Calculated properties

[PBEsol] zinc sulfide (ZnS) (space group P63mc, No. 186), ε_[11-20] = +2.4%, uniaxial: m_e* = 0.17 m0 [observed: unstrained ZnS (F-43m): electron mass = 0.2 m_e (infrared cyclotron resonance in pulsed fields)]
[rev-vdW-DF2] Hf2Sn3S6Se4 (space group P3m1), at 2 GPa: m_e* = 0.50 m0
[MVS] ordered Ga0.375Al0.625P0.125As0.875 (space group R3m, No. 160), P = 4.5 GPa: m_e* = 0.33 m0
[r2SCAN] ordered SrSi0.5Ge0.5H6 (space group R-3m, No. 166), (0001) biaxial strain, ε = +1.2%: m_e* = 0.32 m0
[PBEsol] Cu3OPSe3 (space group Cm, No. 8) (remark: doubtful: the gap is so narrow that the bands may be inverted): m_e* = 0.21 m0
[HSE06] Na2Se4SiZn (space group I-4, No. 82), P = 6 GPa: m_e* = 0.22 m0
[PBEsol] rutile tin dioxide (space group P42/mnm, No. 136): m_e* = 0.18 m0 [observed: electron mass = 0.3 m_e (density-of-states)]
[r2SCAN+D4+SOC] C3H5AuFN (space group P21/m, No. 11) (remark: doubtful): m_e* = 1.78 m0
[PBEsol] Ga2Hg3O6 (space group R-3c, No. 167): m_e* = 0.93 m0
[PBEsol] ordered Ga0.5Al0.375In0.125As0.75Sb0.25 (space group Cm, No. 8) (remark: doubtful: the gap is so narrow that the bands may be inverted): m_e* = 0.04 m0
[r2SCAN+D3(BJ)] C4H5ClN2O4 (space group P21/c, No. 14) (remark: doubtful): m_e* = 6.31 m0
[PBEsol+D3(BJ)] C28H26Ge2 (space group P-1): m_e* = 3.25 m0
[LDA] BTe (space group Fmm2) (remark: doubtful): m_e* = 0.36 m0
[LDA] Pb3SeSnTe3 (space group R3m, No. 160) (remark: doubtful: the gap is so narrow that the bands may be inverted): m_e* = 0.11 m0
[r2SCAN] bismuth niobate (BiNbO4) (space group Cmc21, No. 36), ε_[100] = +2%, uniaxial: m_e* = 0.89 m0
[r2SCAN+D3(BJ)] C4H6I2N2Zn (space group Cmcm, No. 63), P = 4 GPa: m_e* = 1.50 m0
[r2SCAN+D3(BJ)-ATM] C14H4S12 (space group P-1, No. 2), (010) biaxial strain, ε = +2.4%: m_e* = 2.65 m0
[LDA] AlGaS2Te (space group P43, No. 78) (remark: doubtful): m_e* = 0.50 m0
[rVV10] K2LaSSbTe3 (space group Pm, No. 6) (remark: doubtful): m_e* = 0.24 m0
[r2SCAN+D3(BJ)] CH8N4O4Te (space group P-1), +2% biaxial strain in the (100) plane: m_e* = 1.03 m0
[mTASK] magnesium germanium nitride (MgGeN2) (space group R-3m, No. 166): m_e* = 0.42 m0
[PBEsol] Li5PS4Cl2 (space group Amm2), -4.5% uniaxial strain along [010]: m_e* = 1.20 m0
[PBEsol] OSe3Te (space group P1, No. 1), (001) biaxial strain, ε = -1.5%: m_e* = 0.72 m0
[r2SCAN] LiSc2BiO6 (space group R3), -0.75% biaxial strain in the (0001) plane (remark: doubtful): m_e* = 0.79 m0
[AM05] Hg3Mg2S6Zn (space group P3m1, No. 156): m_e* = 0.11 m0
[r2SCAN+rVV10] Mo3S2Se2Te2 (space group Cm, No. 8), P = 1.5 GPa (remark: doubtful): m_e* = 0.62 m0
[PBEsol] BaZr4O9 (space group Pmmn) (remark: doubtful): m_e* = 2.60 m0
[HSE06] Cs2InSb (space group P21/m, No. 11), ε_[010] = +1%, uniaxial (remark: doubtful): m_e* = 0.62 m0
[r2SCAN] nickel tungstate (NiWO4) (space group P2/c, No. 13), ε_[010] = +3%, uniaxial: m_e* = 1.09 m0
[rVV10] C6H5FN2 (space group P-1), at 3 GPa (remark: doubtful): m_e* = 5.01 m0
[WC] ordered InTa0.5Nb0.5O4 (space group P2, No. 3): m_e* = 1.14 m0
[TASK] mercury selenide (HgSe) (space group P3221, No. 154), [1-100] axis strained by +2.4%, remaining dimensions unchanged: m_e* = 0.53 m0 [observed: unstrained HgSe (zinc blende, F-43m): electron mass = 0.03 m_e]